crystal, space group, system, experiment, theory, result
AlZr3C2 MAX phase, "P63/mmc, No. 194", -, "density = 5.77 g/cm³ (theoretical density from lattice parameters), a = 3.333, c = 19.951 Å", DFT-r2SCAN, calculated density 5.614 g/cm³; mean NN distance 2.417 angstrom; unit-cell parameter a 3.335 angstrom; cell length c 19.94 angstrom; mean distance between the Zr site and its first-shell neighbors 2.325 angstrom
In2SnGeSe4, P2/m, -, -, DFT-PBEsol, calculated density 6.310 g/cm³; mean NN distance 2.854 angstrom; unit-cell parameter a 7.086 angstrom; lattice parameter b 4.081 angstrom; cell length c 7.095 angstrom; β (conventional cell) 109.1 deg
Mg2Cd2S3Se, "R3m, No. 160", -, -, DFT-r2SCAN, calculated density 3.738 g/cm³; mean NN distance 2.506 angstrom; unit-cell parameter a 4.130 angstrom; cell length c 40.46 angstrom; ⟨d⟩ from the Mg site to its 4 NNs 2.518 angstrom
Al3WNb2, "R-3m, No. 166", -, -, DFT-r2SCAN, calculated density 7.696 g/cm³; mean NN distance 2.719 angstrom; unit-cell parameter a 5.130 angstrom; cell length c 12.80 angstrom; ⟨d⟩ from the Nb site to its 16 NNs 3.060 angstrom
MoMg4TeO10, "Amm2, No. 38", -, -, DFT-HSE06, calculated density 4.174 g/cm³; mean NN distance 1.917 angstrom; unit-cell parameter a 9.896 angstrom; lattice parameter b 3.832 angstrom; cell length c 10.09 angstrom; average distance from Te to its 6 nearest neighbors 1.915 angstrom
AlGa2Hf, "I4/mmm, No. 139", -, -, DFT-r2SCAN, calculated density 8.569 g/cm³; mean NN distance 2.754 angstrom; unit-cell parameter a 3.895 angstrom; cell length c 8.811 angstrom; ⟨d⟩ from the Hf site to its 12 NNs 2.878 angstrom
Cs4RbCuO2Te, P4/mmm, -, -, DFT-r2SCAN, calculated density 4.216 g/cm³; mean NN distance 2.683 angstrom; unit-cell parameter a 5.982 angstrom; cell length c 9.247 angstrom; ⟨d⟩ from the Te site to its 12 NNs 4.021 angstrom
RbCsS, P4/nmm, -, -, DFT-HSE06, calculated density 3.428 g/cm³; mean NN distance 3.250 angstrom; unit-cell parameter a 5.316 angstrom; cell length c 8.584 angstrom; ⟨d⟩ from the Cs site to its 4 NNs 3.418 angstrom
NaFr2H3, "I4/mmm, No. 139", -, -, DFT-r2SCAN, calculated density 4.699 g/cm³; mean NN distance 2.598 angstrom; unit-cell parameter a 4.345 angstrom; cell length c 17.67 angstrom; ⟨d⟩ from the Na site to its 6 NNs 2.820 angstrom
Au2Sc2SeS3, Cm, -, -, DFT-HSE06, calculated density 5.228 g/cm³; mean NN distance 2.371 angstrom; unit-cell parameter a 8.147 angstrom; lattice parameter b 8.153 angstrom; cell length c 7.465 angstrom; β (conventional cell) 122.4 deg
LT-PtTiGe, -, (001)-plane biaxial strain: -0.8%, -, DFT-r2SCAN, calculated density 10.01 g/cm³; mean NN distance 2.571 angstrom; min. Pt–1NN distance 2.571 angstrom; maximum first-shell bond length around platinum 2.571 angstrom; ε_zz (z normal to the (001) plane) 0.989 %
Zr2VSe5S, "Cm, No. 8", -, -, r2SCAN+D3(BJ), calculated density 5.209 g/cm³; mean NN distance 2.525 angstrom; unit-cell parameter a 6.324 angstrom; lattice parameter b 11.00 angstrom; cell length c 6.053 angstrom; β (conventional cell) 90.32 deg
Sc2HfB6, "P6/mmm, No. 191", -, -, DFT-r2SCAN, calculated density 6.167 g/cm³; mean NN distance 2.047 angstrom; unit-cell parameter a 5.444 angstrom; cell length c 3.497 angstrom; ⟨d⟩ from the Sc site to its 12 NNs 2.521 angstrom
Al4HgAs4Se, "R3m, No. 160", -, -, DFT-HSE06, calculated density 4.760 g/cm³; mean NN distance 2.459 angstrom; unit-cell parameter a 4.058 angstrom; cell length c 50.42 angstrom; ⟨d⟩ from the Hg site to its 4 NNs 2.648 angstrom
Ca2Pd2In, Immm, -, -, DFT-r2SCAN, calculated density 5.898 g/cm³; mean NN distance 2.853 angstrom; unit-cell parameter a 4.463 angstrom; lattice parameter b 5.855 angstrom; cell length c 8.788 angstrom; ⟨d⟩ from the In site to its 4 NNs 2.716 angstrom
AuK, "Fm-3m, No. 225", -, -, DFT-HSE06, calculated density 4.880 g/cm³; mean NN distance 3.425 angstrom; unit-cell parameter a 6.849 angstrom; ⟨d⟩ from the K site to its 6 NNs 3.425 angstrom
RhIrPb2N2, "Pmmm, No. 47", -, -, DFT-r2SCAN, calculated density 10.89 g/cm³; mean NN distance 2.147 angstrom; unit-cell parameter a 3.697 angstrom; lattice parameter b 3.722 angstrom; cell length c 8.175 angstrom; ⟨d⟩ from the Pb site to its 4 NNs 2.760 angstrom
AlGa2InSb4, "P3m1, No. 156", -, -, DFT-r2SCAN, calculated density 5.224 g/cm³; mean NN distance 2.685 angstrom; unit-cell parameter a 4.403 angstrom; cell length c 14.55 angstrom; ⟨d⟩ from the Sb site to its 4 NNs 2.708 angstrom
AgPrO, "P4/nmm, No. 129", -, -, DFT-PBEsol, calculated density 7.728 g/cm³; mean NN distance 2.498 angstrom; unit-cell parameter a 3.904 angstrom; cell length c 7.466 angstrom; ⟨d⟩ from the Pr site to its 4 NNs 2.277 angstrom
Sn2Cu2ScCa, "P-3m1, No. 164", -, -, DFT-r2SCAN, calculated density 5.879 g/cm³; mean NN distance 2.766 angstrom; unit-cell parameter a 4.473 angstrom; cell length c 7.329 angstrom; ⟨d⟩ from the Sn site to its 3 NNs 2.604 angstrom
HfTi, "P4/mmm, No. 123", -, -, DFT-PBEsol, calculated density 9.933 g/cm³; mean NN distance 2.920 angstrom; unit-cell parameter a 3.520 angstrom; cell length c 3.054 angstrom; ⟨d⟩ from the Hf site to its 8 NNs 2.920 angstrom
AlGa2AuAs4, "I-42m, No. 121", -, -, DFT-r2SCAN, calculated density 5.948 g/cm³; mean NN distance 2.458 angstrom; unit-cell parameter a 5.575 angstrom; cell length c 11.91 angstrom; ⟨d⟩ from the Au site to its 4 NNs 2.520 angstrom
Cd3Sn2SSe4, "R3m, No. 160", -, -, DFT-PBEsol, calculated density 6.568 g/cm³; mean NN distance 2.825 angstrom; unit-cell parameter a 4.057 angstrom; cell length c 49.08 angstrom; ⟨d⟩ from the Cd site to its 6 NNs 2.813 angstrom
Nb3C2As, "P63/mmc, No. 194", -, -, DFT-r2SCAN, calculated density 7.880 g/cm³; mean NN distance 2.292 angstrom; unit-cell parameter a 3.246 angstrom; cell length c 17.45 angstrom; mean distance between the Nb site and its first-shell neighbors 2.239 angstrom
Hf2SrBaO6, "R3, No. 146", -, -, DFT-HSE06, calculated density 7.285 g/cm³; mean NN distance 2.153 angstrom; unit-cell parameter a 5.686 angstrom; cell length c 16.55 angstrom; average distance from Sr to its 6 nearest neighbors 2.539 angstrom; average distance from Ba to its 6 nearest neighbors 2.711 angstrom
Al2SrH2, "P-3m1, No. 164", -, "a = 4.525, c = 4.721 Å (diffraction)", DFT-PBEsol, calculated density 2.979 g/cm³; mean NN distance 1.909 angstrom; unit-cell parameter a 4.508 angstrom; cell length c 4.549 angstrom; mean distance between the Al site and its first-shell neighbors 1.729 angstrom
CuAg2, "I4/mcm, No. 140", -, -, DFT-r2SCAN, calculated density 9.791 g/cm³; mean NN distance 2.576 angstrom; unit-cell parameter a 6.240 angstrom; cell length c 4.865 angstrom; ⟨d⟩ from the Ag site to its 15 NNs 3.003 angstrom
Rb3NbO4, I4/mmm, -, -, DFT-PBEsol, calculated density 4.781 g/cm³; mean NN distance 2.286 angstrom; unit-cell parameter a 4.861 angstrom; cell length c 12.15 angstrom; ⟨d⟩ from the Rb site to its 6 NNs 2.796 angstrom
HfZrMoPd, P4mm, -, -, DFT-r2SCAN, calculated density 10.71 g/cm³; mean NN distance 2.853 angstrom; unit-cell parameter a 3.336 angstrom; cell length c 6.572 angstrom; ⟨d⟩ from the Pd site to its 8 NNs 2.910 angstrom
Ru6TiTa, "P4/mmm, No. 123", -, -, DFT-r2SCAN, calculated density 12.16 g/cm³; mean NN distance 2.709 angstrom; unit-cell parameter a 3.854 angstrom; cell length c 7.679 angstrom; ⟨d⟩ from the Ti site to its 12 NNs 2.710 angstrom
FePTe, "P21/c, No. 14", -, -, DFT-r2SCAN, calculated density 7.159 g/cm³; mean NN distance 2.329 angstrom; unit-cell parameter a 6.048 angstrom; lattice parameter b 5.938 angstrom; cell length c 6.032 angstrom; β (conventional cell) 113.3 deg
AuNiZr2, "P4mm, No. 99", -, -, DFT-r2SCAN, calculated density 9.983 g/cm³; mean NN distance 2.773 angstrom; unit-cell parameter a 3.379 angstrom; cell length c 6.383 angstrom; ⟨d⟩ from the Zr site to its 14 NNs 3.109 angstrom